First-principles data

crystal	symmetry	system	measured	method	remark	result
rhombohedral ZrLa2MgO6	R-3, #148	-	-	M06-HF	-	calculated band gap 13.3 eV
tetragonal Pb2OSe	P4/nmm, #129	-	-	SevenNet-0 (machine-learned potential)	-	ΔH_f -0.7 eV atom⁻¹
cubic RuTa15	Pm-3m, #221	at 2.5 GPa	-	SCAN+rVV10	-	calculated band gap 0.0 eV
triclinic NO2	P-1, #2	-	-	HSE06+D3	doubtful	m_e* 2.72 m0
monoclinic Al2Ba3GeSi	C2/c, #15	-	-	PET-OMat-S (machine-learned potential)	-	G_VRH 18.77 GPa; Young's modulus (Voigt–Reuss–Hill average) 47.31 GPa; maximum phonon frequency at Γ (simulation cell) 355.4 cm^-1; energy per atom referenced to the Imm2 atomic arrangement 0.018 meV per atom; ν_VRH 0.260; longitudinal sound velocity v_l (polycrystalline) 3.719 km s⁻¹
hexagonal FeGe	P6/mmm, #191	-	FeGe (cubic B20, P213): saturation moment per atom 0.5 μB	LAK	-	magnetic moment per atom 1.2 μB/atom
orthorhombic SnPSe	Pnna, #52	(001)-plane biaxial strain: -3%	-	N12-SX	-	calculated min. direct gap 2.413 eV
orthorhombic AlAsO4	C222_1, #20	with the lattice vectors of GaAsO4	-	SevenNet-l3i5+D3(BJ) (machine-learned potential)	-	G_VRH 22.56 GPa; Young's modulus (Voigt–Reuss–Hill average) 46.89 GPa; ν_VRH 0.039; longitudinal sound velocity v_l (polycrystalline) 3.864 km s⁻¹; aggregate shear-wave velocity V_S 2.676 km s⁻¹; θ_D from elastic constants 354.7 K
C3H6MoN2O6	P21/m	-	-	GW (G0W0@r²SCAN)	-	calculated band gap 5.5 eV
hexagonal Sc2O3	P6_3mc, #186	at 12 GPa	Sc2O3 (cubic, Ia-3) at ambient pressure: refractive index 1.9943 (at 589 nm)	B1WC	-	optical absorption threshold at 10 per micron 3.668 eV; reflectance at 589 nm 14.97 %; 589 nm refractive index 2.263; k at 589 nm 0.000; 193 nm refractive index 2.843; k at 193 nm 0.618
tetragonal InBa2O3Br	P4/nmm, #129	-	-	r2SCAN meta-GGA	-	mean atomic volume 20 Å³/atom
triclinic AgPd4Mn	P-1, #2	-	-	r2SCAN meta-GGA	-	magnetic moment per atom 0.0 μB/atom
orthorhombic PdPtNi4Mn2	Pmmm, #47	-	-	HISS	-	DOS within ~0.2 eV of E_F 0.212 states/eV per atom; spin polarization near the Fermi level -25.81 %; highest spin magnetic moment among all atomic sites 4.451 Bohr magnetons
orthorhombic ordered Mg0.25Zn0.75S0.5Se0.5	Pmm2, #25	-	-	GGA-PBEsol	-	mean atomic volume 22 Å³/atom
rhombohedral Zr3N2	R-3c, #167	-	-	revTPSS	-	DOS within ~0.2 eV of E_F 0.444 states/eV per atom
HgZnSeTe	Pmm2	-	-	GGA-PBEsol	-	mean atomic volume 28 Å³/atom
PbH4	C2/c	-	-	r²SCAN+rVV10	-	calculated band gap 4.3 eV
scheelite-type YVO4	I41/a	-4.5% uniaxial strain along [001], other dimensions held	unstrained YVO4 (zircon, I41/amd): band gap 3.8 eV (single crystal, optical absorption and reflectance)	DD-RSH-CAM	-	calculated min. direct gap 5.745 eV
monoclinic Ge2ZrSnO6	Pm, #6	-	-	SevenNet-l3i5 (machine-learned potential)	-	ΔH_f -1.8 eV atom⁻¹
triclinic SnTiMg4O8	P-1, #2	(001)-plane biaxial strain: -0.5%	-	r2SCAN meta-GGA	-	longest O bond length in the first coordination shell 2.241 Å; out-of-plane strain ε_⊥ for the (001) orientation 0.354 %
Ir5CoAl4	P4/mmm	at 20 GPa	-	GGA-PBEsol	-	calculated band gap 0.0 eV
tetragonal IrFeYSi2	I-4m2, #119	(001)-plane biaxial strain: +1%	-	r2SCAN meta-GGA	-	DOS within ~0.2 eV of E_F 0.393 states/eV per atom; strain-induced change in total energy 3.289 meV per atom; half-trace of the in-plane stress tensor (compression negative) 3.378 GPa
cubic Mo2Ta	Fd-3m, #227	-	-	optB88-vdW	-	calculated band gap 0.0 eV
orthorhombic IrTa	Cmcm, #63	-	-	OFR2	-	ΔH_f -0.6 eV atom⁻¹